{"compound": "NiCoMo₂P₂", "space_group": "P6̄2m, hexagonal", "system": "under an applied pressure of 6 GPa", "method": "PBE", "average volume per atom [Å3/atom]": 12.0}
{"compound": "ZrSi₂O₆", "space_group": "C222, orthorhombic", "system": "(100) in-plane biaxial strain of -1.5%", "method": "rigid-ion Morse (force field)", "average volume per atom [Å3/atom]": 17.5}
{"compound": "CdSiH₃F₃", "space_group": "Pmmm, orthorhombic", "method": "PBEsol", "average volume per atom [Å3/atom]": 13.8}
{"compound": "KI", "space_group": "Fm-3m", "method": "PBEsol", "average volume per atom [Å3/atom]": 43.0, "experiment": "volume 44.09 Å³/atom (diffraction)"}
{"compound": "TiCu₄Co₃", "space_group": "P3m1, trigonal", "method": "SevenNet-0 (machine-learned potential)", "average volume per atom [Å3/atom]": 11.9}
{"compound": "Sn₃Ge₃N₈", "space_group": "Pm, monoclinic", "system": "(001) in-plane biaxial strain of +1%", "method": "PET-MAD-S 1.6 (machine-learned potential)", "average volume per atom [Å3/atom]": 14.6}
{"compound": "Al₂PBi", "space_group": "P3m1, trigonal", "method": "PET-OMat-S (machine-learned potential)", "average volume per atom [Å3/atom]": 26.6}
{"compound": "CuRh2Se4", "space_group": "Fd-3m", "system": "+0.8% biaxial strain in the (001) plane", "method": "r²SCAN", "average volume per atom [Å3/atom]": 19.7}
{"compound": "Al2InGaO6", "space_group": "P-3m1", "method": "SevenNet-l3i5 (machine-learned potential)", "average volume per atom [Å3/atom]": 10.6}
{"compound": "Sn₃Si₂GeO₁₂", "space_group": "P2, monoclinic", "method": "PBE", "average volume per atom [Å3/atom]": 14.9}
{"compound": "ZnC2Se2", "space_group": "Pc", "system": "at 4 GPa", "method": "PET-MAD-S 1.6 (machine-learned potential)", "average volume per atom [Å3/atom]": 14.7}
{"compound": "SnTi2O6", "space_group": "C2", "system": "+1.5% biaxial strain in the (001) plane", "method": "PET-MAD-S 1.6 (machine-learned potential)", "average volume per atom [Å3/atom]": 19.1}
{"compound": "AgLiF₂", "space_group": "C2/m, monoclinic", "method": "SevenNet-0 (machine-learned potential)", "average volume per atom [Å3/atom]": 12.8}
{"compound": "Ti₂Hf₃N₅", "space_group": "R3̄m, rhombohedral", "system": "-0.5% strain applied along the [112̄0] axis", "method": "PBE", "average volume per atom [Å3/atom]": 10.9}
{"compound": "zinc-blende ZnSe", "space_group": "F-43m", "system": "+0.5% biaxial strain in the (001) plane", "method": "PBEsol", "average volume per atom [Å3/atom]": 22.5, "experiment": "unstrained ZnSe (F-43m): volume 22.76 Å³/atom (diffraction)"}
{"compound": "InLi₄Ge", "space_group": "P6̄m2, hexagonal", "method": "PBE", "average volume per atom [Å3/atom]": 17.3}
{"compound": "NaTlTe2", "space_group": "I-4m2", "method": "r²SCAN", "average volume per atom [Å3/atom]": 32.2}
{"compound": "TaScBa₂O₆", "space_group": "P4/mmm, tetragonal", "system": "(110) in-plane biaxial strain of +1.5%", "method": "PET-OMat-S (machine-learned potential)", "average volume per atom [Å3/atom]": 14.7}
{"compound": "GeAlAsSe", "space_group": "P4/mmm, tetragonal", "method": "PBE", "average volume per atom [Å3/atom]": 20.4}
{"compound": "AlTiNbC", "space_group": "P6̄m2, hexagonal", "method": "PET-OMAD-S (machine-learned potential)", "average volume per atom [Å3/atom]": 13.9}
{"compound": "HgS", "space_group": "P6₃mc, hexagonal", "method": "PBE", "average volume per atom [Å3/atom]": 27.0, "experiment": "HgS (F-43m): volume 25.05 Å³/atom (diffraction)"}
{"compound": "ZnCdTe₂", "space_group": "P3m1, trigonal", "method": "Stillinger-Weber (force field)", "average volume per atom [Å3/atom]": 31.0}
{"compound": "TiW₂HfO₈", "space_group": "Pm, monoclinic", "system": "-2% strain applied along the [010] axis", "method": "PBEsol", "average volume per atom [Å3/atom]": 11.2}
{"compound": "Al2ScN3", "space_group": "P3m1", "system": "+1.5% uniaxial strain along [1-100]", "method": "PBEsol", "average volume per atom [Å3/atom]": 11.7}
{"compound": "CoPd", "space_group": "R-3m", "system": "-0.75% biaxial strain in the (10-10) plane", "method": "MACE-MPA-0 (machine-learned potential)", "average volume per atom [Å3/atom]": 13.3}
{"compound": "Mn3AuZn2", "space_group": "Cmmm", "system": "+1.6% uniaxial strain along [001]", "method": "MACE-MPA-0 (machine-learned potential)", "average volume per atom [Å3/atom]": 14.7}
{"compound": "Co₉NbTa₂", "space_group": "P4/mmm, tetragonal", "system": "+1.5% strain applied along the [110] axis", "method": "SevenNet-0 (machine-learned potential)", "average volume per atom [Å3/atom]": 12.1}
{"compound": "V₆TaN₇", "space_group": "R3̄, rhombohedral", "method": "GFN1-xTB (tight binding)", "average volume per atom [Å3/atom]": 7.7}
{"compound": "FeLiS₂O₈", "space_group": "C2/m, monoclinic", "system": "under an applied pressure of 4 GPa", "method": "PBEsol", "average volume per atom [Å3/atom]": 10.3}
{"compound": "Bi₂V₂SrO₇", "space_group": "R32, rhombohedral", "method": "PBE+U", "average volume per atom [Å3/atom]": 18.9}
{"compound": "half-Heusler NiErSb", "space_group": "F4̄3m, cubic", "method": "r²SCAN", "average volume per atom [Å3/atom]": 20.6, "experiment": "volume 20.55 Å³/atom (diffraction)"}
{"compound": "trigonal Te", "space_group": "P3₁21, trigonal", "system": "(0001) in-plane biaxial strain of -2%", "method": "PBE+D3(BJ)", "average volume per atom [Å3/atom]": 31.2, "experiment": "unstrained Te (P3221): volume 33.77 Å³/atom (diffraction)"}